DFT results

Crystal, Symmetry, expt., Method, Electron mean free path due to electron-phonon scattering at 300 K [nm], Phonon-limited electrical resistivity at 300 K [μΩ-cm]
ε-triiron carbide, -, "Fe3C (Pnma): resistivity = 100 μΩ cm (polycrystal, 295 K)", "phonons alone in PBEsol, with the spins held in order, at 300 K", 5.2, 25.05
bcc elemental iron, Im-3m, resistivity = 9.71 μΩ cm (purified), "phonons alone in PBEsol, with the spins held in order, at 300 K", 11.0, 5.92
MoMn2B4, Immm, -, "phonons alone in PBEsol, with the spins held in order, at 300 K", 15.1, 13.12